{"formula": "sodium borohydride", "sg": "P42/nmc", "xc": "PBEsol", "ΔEf [eV per atom]": -0.3, "experiment": "NaBH4 (Fm-3m): formation enthalpy = -189 kJ/mol (298 K)"}
{"formula": "orthorhombic gadolinium scandate", "xc": "vdW-DF-cx", "local spin moment on Gd [Bohr magnetons]": 6.79}
{"formula": "B2 CuSc", "sg": "Pm-3m", "xc": "BLYP", "mean atomic volume [Å3/atom]": 18, "experiment": "volume = 17.26 Å³/atom (diffraction)"}
{"formula": "zirconium nickel tin half-Heusler", "xc": "revPBE+D3", "bulk modulus K [GPa]": 134}